At the WC level, CuSiP2 (I-42d) (remark: doubtful: it includes the strain energy of another functional's geometry) shows a ΔH_f of -0.14 eV per atom.

At the SCAN+rVV10 level, ordered Al₀.₅In₀.₂₅Ga₀.₂₅Se₀.₅S₀.₅ (Cm) shows a ΔH_f of -0.76 eV per atom.

According to r²SCAN+SOC, a free-standing 2D crystal of Lu₂CAt₂ (P3̄m1) (1 layer) (remark: doubtful: it includes the strain energy of another functional's geometry) has a ΔH_f of -0.88 eV per atom.

At the MACE-MPA-0 (machine-learned potential) level, Y₂O₂Cl₅ (Cmmm) shows a ΔH_f of -1.79 eV per atom.

At the PET-OMat-S (machine-learned potential) level, SrI₂ (Pbca) shows a ΔH_f of -1.83 eV per atom. In the lab, it shows a formation enthalpy of -135.5 kcal/mol (298 K).

At the GGA-PBEsol level, Ta2Ir2Au (P4/mbm) shows a ΔH_f of -0.40 eV per atom.

According to SOGGA, ScPd₄Ga₂Al (R3̄m) (remark: doubtful: it includes the strain energy of another functional's geometry) has a ΔH_f of -0.82 eV per atom.

According to rev-vdW-DF2, Ba2Ca7Se3Te6 (Cm) (remark: doubtful: it includes the strain energy of another functional's geometry) has a ΔH_f of -1.83 eV per atom.

At the PET-OMat-S (machine-learned potential) level, In5P3Sb2 (Imm2) shows a ΔH_f of -0.15 eV per atom.

According to MACE-MPA-0 (machine-learned potential), PtCu₃ (P6₃/mmc) has a ΔH_f of -0.12 eV per atom. Experimentally, PtCu3 (Pm-3m) has a formation enthalpy of -43.19 kJ/mol (powder, direct synthesis calorimetry).

At the r²SCAN+rVV10 level, Sb2SSe2 (R3m) (remark: doubtful: it includes the strain energy of another functional's geometry) shows a ΔH_f of -0.27 eV per atom.

According to HSE06, ZnHfO₃ (R3c) has a ΔH_f of -2.81 eV per atom.

At the optB88-vdW level, CaSc₄Ni₅ (P4/mmm) (remark: doubtful: it includes the strain energy of another functional's geometry) shows a ΔH_f of -0.50 eV per atom.

According to BEEF-vdW, Ti₄C₂SnPb (P2/m) has a ΔH_f of -0.60 eV per atom.

At the r²SCAN level, a free-standing 2D crystal of PdTaF₆ (C2/m) (1 layer) (remark: doubtful: it includes the strain energy of another functional's geometry) shows a ΔH_f of -2.68 eV per atom.

At the WC level, KYTe₄ (P4/nbm) (remark: doubtful: it includes the strain energy of another functional's geometry) shows a ΔH_f of -0.93 eV per atom.